DFT results

Crystal & Symmetry & System & Functional & Remark & Result & measured \\
\hline
Pt2GeSi & P21/m & - & PET-OMAD-S (machine-learned potential) & - & bulk modulus 171 GPa & - \\
cubic Mg2Si & - & - & DFT-r2SCAN & - & lattice constant a 6.328 Å; density 2.010 g/cm³; mean distance to the nearest neighbour 2.740 Å; shortest distance between two atoms 2.740 Å & a = 6.35 Å (β (antifluorite), precipitate in Al alloy matrix), density = 2 g/cm³ (293 K, approximate value) \\
rhombohedral InAlSb2 & R3m, #160 & (11-20) slab, 11.1 Å thick & HSE06@PBE & - & ionization potential 4.9 eV & - \\
TiNbO4 & Cmmm & (010) surface, 13.6 Å film & vdW-DF-C09 & - & surface energy 0.9 J/m² & - \\
BiI3 & - & atomically thin sheet & DFT-HSE06 & - & theoretical band gap 3.3 eV & - \\
hexagonal MgZnO2 & P-6m2, #187 & - & HSE06@PBE & - & theoretical smallest direct gap 3.862 eV & MgZnO2 (alloy, P63mc): band gap = 4.5 eV (film) \\
Fe & - & (110) film, about 10 Å thick, with Co for the outermost Fe & DFT-PBE & - & work function 4.8 eV & - \\
tetragonal CuCoAl2 & P4/mmm, #123 & (110) slab, 8.0 Å thick & RPBE & - & density of states within about 0.2 eV of the Fermi level 0.540 states/eV per atom & - \\
Ga2TeSSe & Cc & - & B3LYP & doubtful: it includes the strain energy of another functional's geometry & energy of mixing from Ga2S2Se and Ga2Te2Se in the Cc structure 30.06 meV/atom & - \\
Si5C3Ge2 & I-4m2 & - & DFT-PBEsol & - & lattice constant a 3.313 Å; lattice constant c 25.11 Å & - \\
C54 TiSi2 & Fddd & Nb substituting for Ti, 1 in 12 & DFT-PBEsol & - & density of states within about 0.4 eV of the Fermi level 0.342 states/eV per atom & - \\
orthorhombic PbCd4Se5 & Imm2, #44 & - & DFT (LDA) & - & energy of formation -0.5 eV per atom & - \\